Simulation summary

compound, space group, measured, theory, result
M'-YTaO4, P2/c, YTaO4 (C2/c): band gap = 5.0 eV (transmittance), G₀W₀@r2SCAN, "min. Eg^dir (G0W0, r2SCAN start) 6.73 eV; Eg,dir − Eg (G0W0 on r2SCAN) 0.43 eV"
LiSr3NbO6, R-3c, -, r2SCAN, volumetric mass density 4.92 g/cm³; decomposition energy ΔEd (compound minus competing phases) -13 meV atom⁻¹; cohesive energy Ec 5.78 eV per atom
OsHf3, "Pm-3m, cubic", -, PBE, volume per atom 20 Å³ per atom
"MgO: MgO with 2 B and 1 N added, and 1 Mg and 1 O removed, in charge state +1, structure a4c6ec", -, -, r2SCAN, energy difference ΔE with respect to the starting configuration -0.53 eV